Calculated properties

Task: estimate the HSE06 result for Mo₃Rh₂Ni (No. 187) (remark: without LO-TO splitting).
Answer: highest zone-center phonon 248 cm-1

Task: estimate the PET-OMAD-S+D3(BJ) (machine-learned potential) result for HfSSe (No. 156) (at 1.5 GPa) (remark: without LO-TO splitting).
Answer: highest zone-center phonon 335 cm-1

Task: estimate the HSE06 result for IrN2 (P21/c) (+2.4% uniaxial strain along [010], other dimensions held) (remark: without LO-TO splitting).
Answer: highest zone-center phonon 947 cm-1

Task: estimate the PBEsol result for In4AlSb5 (Imm2) (remark: without LO-TO splitting).
Answer: highest zone-center phonon 298 cm-1

Task: estimate the LDA result for V₃Mo₂ (No. 166) (remark: without LO-TO splitting).
Answer: highest zone-center phonon 282 cm-1

Q: What does SevenNet-l3i5 (machine-learned potential) give for YScHf (No. 107) (remark: without LO-TO splitting)?
A: The highest zone-center phonon is 163 cm-1.

Q: What does SevenNet-l3i5 (machine-learned potential) give for HgInI (No. 216) (remark: without LO-TO splitting)?
A: The highest zone-center phonon is 26 cm-1.

Task: estimate the PBEsol result for FrCs₂I₃Cl₆ (No. 12) (remark: without LO-TO splitting).
Answer: highest zone-center phonon 265 cm-1

Task: estimate the HISS result for ZnRh₂In (No. 225) (on the lattice of LiRh2In) (remark: without LO-TO splitting).
Answer: highest zone-center phonon 218 cm-1

In experiments on unstrained HgS (P3121), the highest zone-centre phonon is 342 cm⁻¹ (Raman and infrared spectroscopy).
Q: What does rev-vdW-DF2 give for cinnabar (HgS) (+1% biaxial strain in the (0001) plane) (remark: without LO-TO splitting)?
A: The highest zone-center phonon is 323 cm-1.

Q: What does PBEsol give for La₂CuSbS₅ (No. 46) (remark: without LO-TO splitting)?
A: The highest zone-center phonon is 357 cm-1.

Task: estimate the PBEsol result for Li2LaAlO4 (I-42m) (remark: without LO-TO splitting).
Answer: highest zone-center phonon 679 cm-1

Q: What does PET-MAD-S 1.6+D3(BJ) (machine-learned potential) give for PdPbF6 (R-3) (+1% biaxial strain in the (0001) plane) (remark: without LO-TO splitting)?
A: The highest zone-center phonon is 558 cm-1.

Q: What does HSE06 give for CoPd₇ (No. 225) (remark: without LO-TO splitting)?
A: The highest zone-center phonon is 236 cm-1.

Task: estimate the PBEsol result for Ti₅Ge (No. 65) (remark: without LO-TO splitting).
Answer: highest zone-center phonon 283 cm-1

Task: estimate the HSE06 result for CaHfSb (No. 129) (remark: without LO-TO splitting).
Answer: highest zone-center phonon 198 cm-1

Q: What does PBEsol give for BaSrSn₂N₄ (No. 82) (-1% uniaxial strain along [110]) (remark: without LO-TO splitting)?
A: The highest zone-center phonon is 655 cm-1.

Q: What does MACE-MPA-0 (machine-learned potential) give for TiAu₂ (No. 139) (-1.2% biaxial strain in the (100) plane) (remark: without LO-TO splitting)?
A: The highest zone-center phonon is 205 cm-1.

Task: estimate the PET-OMat-S (machine-learned potential) result for Mo₂Al (No. 63) (remark: without LO-TO splitting).
Answer: highest zone-center phonon 337 cm-1

Task: estimate the PBEsol result for In2SnBi2 (C2/m) (-0.5% biaxial strain in the (100) plane) (remark: without LO-TO splitting).
Answer: highest zone-center phonon 112 cm-1

Task: estimate the HISS+SOC result for HfRu₂B₂ (No. 139) (remark: doubtful: this method may have relaxed the cell to another structure than the given one; without LO-TO splitting).
Answer: highest zone-center phonon 582 cm-1

Task: estimate the r2SCAN result for CuPN₂ (No. 122) (remark: without LO-TO splitting).
Answer: highest zone-center phonon 1027 cm-1

Q: What does PET-OMat-S (machine-learned potential) give for NaReCl₆ (No. 148) (remark: without LO-TO splitting)?
A: The highest zone-center phonon is 359 cm-1.

Task: estimate the r2SCAN result for AgCuAsO₄ (No. 82) (+4.5% shear strain between [100] and [001]) (remark: without LO-TO splitting).
Answer: highest zone-center phonon 792 cm-1